First-principles data

Compound & Space group & System & observed & Theory & Calculated energy gap [eV] \\
\hline
SrP$_2$O$_6$ & C2, monoclinic & - & SrP2O6 (amorphous): optical gap 6.8 eV (VUV transmission edge) & evGW0 & 9.1 \\
full-Heusler Fe2TiGe & Fm-3m & - & - & PBE & 0.1 \\
CsCuF4 & I4/mcm & - & - & DD-r2SCANH with spin-orbit coupling & 7.5 \\
WF3 & Pm-3m & - & - & r2SCAN+U & 3.7 \\
Eu$_3$Si$_2$Se$_6$ & C2/m, monoclinic & - & - & r2SCAN+rVV10 & 0.1 \\
Li2ZnAl2S5 & P21 & - & - & r2SCANh & 4.7 \\
Mg$_2$NCl & I$\bar{4}$2d, tetragonal & - & - & HSE06 & 3.2 \\
ScNi$_2$Al$_3$ & P6/mmm, hexagonal & - & - & r2SCAN & 0.0 \\
Tl2SeO3 & P-3m1 & - & - & HSE06 & 3.2 \\
K2S2 & P-62m & - & - & HSEsol & 2.5 \\
α-Ti & P6$_3$/mmc, hexagonal & - & band gap 0 eV (a metal, no gap) & r2SCAN & 0.0 \\
(C$_2$H$_3$N)(CNI) & R3m, rhombohedral & - & - & HSE06 & 6.1 \\
SrSn3Te4 & P4/mmm & - & - & HSE06 & 0.5 \\
AlAsO$_3$ & P$\bar{3}$1c, trigonal & - & - & HSE06 & 5.0 \\
Cs$_2$AgInBr$_6$ & P4/mmm, tetragonal & - & Cs2AgInBr6 (Fm-3m): optical gap 2.36 eV (powder, diffuse reflectance) & HSEsol & 0.7 \\
KCu$_3$S$_2$ & C2/m, monoclinic & - & band gap 1.46 eV (powder, UV-vis absorption) & HSE06 & 1.5 \\
K13Fe4O17 & P-1 & - & - & r2SCAN & 0.2 \\
scheelite LuNbO4 & I41/a & - & - & G0W0 with spin-orbit coupling & 5.7 \\
Pd$_2$P$_2$O$_7$ & P$\bar{3}$1m, trigonal & - & - & HSE06 & 3.2 \\
AgAuS & Fddd, orthorhombic & - & - & HSE06 & 0.8 \\
CuSe$_2$Cl & P2$_1$/c, monoclinic & - & band gap 1.45 eV & HSE06 & 1.5 \\
Bi2O2Se & I4/mmm & - & - & HSE06+D3 & 1.3 \\
BaFeH$_8$ & I$\bar{4}$m2, tetragonal & no spin & - & r2SCAN & 2.5 \\
BaCaY$_2$Te$_5$ & Cmcm, orthorhombic & - & - & r2SCAN+rVV10 & 1.0 \\